BaAg2SiS3Se in #1 / DFT-r2SCAN / mean atomic volume 24 A^3/atom
C8H16N2O8S2 in #2 / HSE06+D3 / a-axis lattice constant 5.253 Å / b lattice parameter 6.540 Å / unit cell dimension c 10.40 Å / crystal density 1.693 g/cc / mean nearest-neighbor separation 1.142 Å / d_min(H–first shell) 1.024 Å; vs experimental value: a = 5.254, b = 6.59, c = 10.342 Å (single crystal, 125 K, single-crystal X-ray diffraction, on the paper's own axes)
TiCoNi2 in #123 / LAK (remark: doubtful) / mean atomic volume 12 A^3/atom
Nb3CrAl2C2 in #156 / PET-OMat-S (machine-learned potential) / elastic stiffness coefficient c44 126.0 GPa / Poisson's ratio from the Hill-averaged bulk and shear moduli 0.232 / polycrystalline longitudinal elastic wave velocity vl 7.013 km/s / vt (polycrystal) 4.145 km/s / elastic Debye temperature θD 567.6 K
Rb2TaSBr5 in I4mm / EV93 (remark: doubtful) / me* 1.55 m_0
BaLuAgS3 in Cmcm, +1% biaxial strain in the (001) plane / DFT-r2SCAN / mean atomic volume 24 A^3/atom
In3AlN3As in P3m1, on the lattice of In3AlN3P / rMS-RPBEl / N(E) within ~0.2 eV of EF 0.132 states/eV per atom
Pt5Cu7 in Cm, +3% biaxial strain in the (001) plane / TM / calculated band-gap energy 0.0 eV
NpSi2 in #15, +3.6% uniaxial strain along [010] / DFT-HSE06 / calculated band-gap energy 0.0 eV
AlSiO3 in #162, +1.5% biaxial strain in the (0001) plane / DFT-r2SCAN / mean atomic volume 11 A^3/atom
CsO2Cl in #63, +3% biaxial strain in the (100) plane / DFT-HSE06 / mean atomic volume 25 A^3/atom
La2CuAu3Sn4 in #115 / DFT-r2SCAN / enthalpy of formation -0.6 eV per atom
Ti2Cr2CN3 in #35 / MACE-MPA-0 (machine-learned potential) / bulk modulus 233 GPa
Rb2SrCdAs2 in #115 / DFT-HSE06 / calculated band-gap energy 1.1 eV
MnFeSi2 in Fm-3m / DFT-PBEsol / a-axis lattice constant 5.497 Å / crystal density 6.678 g/cc / mean nearest-neighbor separation 2.380 Å
GaAlS3 in #36, -0.75% biaxial strain in the (010) plane / rev-vdW-DF2 / mean atomic volume 19 A^3/atom
Cs2Ag2HfS4 in #21 / DFT-HSE06 / crystal density 4.841 g/cc / mean nearest-neighbor separation 2.715 Å / a-axis lattice constant 6.203 Å / b lattice parameter 14.11 Å / unit cell dimension c 6.180 Å / average Ag-site bond length (4 nearest neighbors) 2.613 Å
PdPbS in #29, on the lattice of PdSnS / HSE03 / calculated band-gap energy 0.0 eV
SbGaO3 in Cm / DFT-PBEsol / static k value 17
Al6Si5 in #167 / DFT-HSE06 / me* 0.27 m_0
MgCu2SiSSe3 in Cm / DFT-PBEsol (remark: doubtful) / direction-averaged optical dielectric constant 8.173 / direction-averaged n(0) 2.859
Hf5Al2N3 in #166, +1% uniaxial strain along [11-20] / DFT-HSE06 / N(E) within ~0.2 eV of EF 0.267 states/eV per atom
Zr2VAl3 in R-3m, no spin / DFT-r2SCAN (remark: doubtful: it includes the strain energy of another functional's geometry) / relative energy vs. FM start 47.62 meV per V atom
MgZn5S6 in #21, -3% uniaxial strain along [001], other dimensions held / GW (G0W0@PBEsol) / calculated band-gap energy 3.5 eV
BaNbP2 in #166 / DFT-PBEsol / enthalpy of formation -0.9 eV per atom
CaAuF5 in #2 / DFT-HSE06 / lowest ω_opt(Γ) (< 0 if imaginary) 57.22 cm-1
CrPd5Cu2 in #139 / DFT-HSE06 (remark: not the ground state; doubtful: the cell isn't fully relaxed) / mean atomic volume 14 A^3/atom
La2Y3PdPt in #2, -0.75% biaxial strain in the (001) plane / vdW-DF-cx / calculated band-gap energy 0.0 eV
TaPt5 in #12 / DFT (LDA) / N(E) within ~0.2 eV of EF 0.642 states/eV per atom
chalcopyrite MgSiAs2, -1.5% biaxial strain in the (100) plane / r2SCAN0 / strong optical absorption onset E_onset at 10 μm⁻¹ 3.717 eV / reflectance at 589 nm 24.07 % / RI at 589 nm 2.927 / imaginary part of the refractive index at 589 nm 0.000 / RI at 193 nm 2.502 / imaginary part of the refractive index at 193 nm 2.644
Zr4Fe7Ge6 in #229 / TM (remark: doubtful: it includes the strain energy of another functional's geometry) / enthalpy of formation -0.6 eV per atom
Sr2ZrTiO6 in #123 / DFT-HSE06 / calculated band-gap energy 3.3 eV